First-principles data

When LiNiSn2 (P-3m1, #164) is calculated with DFT-PBE, the formation energy per atom is -0.2 eV atom⁻¹.
When WSiC2 (P3m1) is calculated with MACE-MPA-0 (machine-learned potential), the formation energy per atom is 0.1 eV atom⁻¹.
We ran DFT-PBEsol on InGaAlSb3 (Cm, #8) and found that its formation energy per atom is -0.1 eV atom⁻¹.
When MoReS2Se2 (P-6m2, #187) is calculated with SevenNet-0 (machine-learned potential) (remark: doubtful: it includes the strain energy of another functional's geometry), the formation energy per atom is -0.5 eV atom⁻¹.
When TaNbSi (P3m1, #156) is calculated with PET-OMAD-S (machine-learned potential), the formation energy per atom is -0.1 eV atom⁻¹.
When Mg2SnGeO6 (R3, #146) is calculated with MACE-MPA-0 (machine-learned potential), the formation energy per atom is -2.2 eV atom⁻¹.
We ran DFT-PBE on Ge2ZrTiO6 (Pmm2) and found that its formation energy per atom is -2.2 eV atom⁻¹.
We ran DFT-PBE on PbGe2SiO8 (Cmm2, #35) (remark: doubtful: it includes the strain energy of another functional's geometry) and found that its formation energy per atom is -1.5 eV atom⁻¹.
When NaAgSe (P4/nmm, #129) is calculated with DFT-PBE, the formation energy per atom is -0.7 eV atom⁻¹.
We ran DFT-PBE on HfZrTi2N4 (Cm) (remark: doubtful: it includes the strain energy of another functional's geometry) and found that its formation energy per atom is -1.9 eV atom⁻¹.
We ran DFT-PBEsol on Cs2ZrCl3I3 (R3m, #160) and found that its formation energy per atom is -1.8 eV atom⁻¹.
We ran DFT-r2SCAN on Ba2CaTi3O9 (P-3m1, #164) and found that its formation energy per atom is -3.4 eV atom⁻¹.
When FeCo2Pd (P4mm, #99) is calculated with TPSS (remark: doubtful: it includes the strain energy of another functional's geometry), the formation energy per atom is 0.0 eV atom⁻¹.
When HfGeO4 (Pnc2) is calculated with LAK (remark: doubtful: it includes the strain energy of another functional's geometry), the formation energy per atom is -2.9 eV atom⁻¹.
We ran RPBE on Pb2BiTaS6 (C2/m, #12) and found that its formation energy per atom is -0.6 eV atom⁻¹.
When In4PAs2Sb (Pmm2) is calculated with DFT-r2SCAN (remark: doubtful: it includes the strain energy of another functional's geometry), the formation energy per atom is -0.3 eV atom⁻¹.
We ran RPBE on W2MoGeSi5 (I4mm, #107) (remark: doubtful: it includes the strain energy of another functional's geometry) and found that its formation energy per atom is -0.3 eV atom⁻¹.
When GaAl2 (P-3m1) is calculated with DFT-PBEsol, the formation energy per atom is 0.0 eV atom⁻¹.
When RhFeCoSi (F-43m) is calculated with MACE-MPA-0 (machine-learned potential), the formation energy per atom is -0.4 eV atom⁻¹.
We ran DFT-PBE on LiNbBr3 (P63/mmc) and found that its formation energy per atom is -0.9 eV atom⁻¹.
As measured, Ag3AsSe3 (R3c) has a formation enthalpy of -102 kJ/mol (at 298 K, by electromotive force measurements). We ran AM05 on Ag3AsSe3 (R3c, #161) (remark: doubtful: it includes the strain energy of another functional's geometry) and found that its formation energy per atom is 0.0 eV atom⁻¹.
We ran MACE-MPA-0 (machine-learned potential) on Cr2PAs (Pmn21) and found that its formation energy per atom is -0.4 eV atom⁻¹.
When Zn2HfGeO6 (R3, #146) is calculated with DFT-PBE, the formation energy per atom is -2.1 eV atom⁻¹.
We ran PBE+U on Na3GdCl6 (R-3, #148) and found that its formation energy per atom is -2.4 eV atom⁻¹.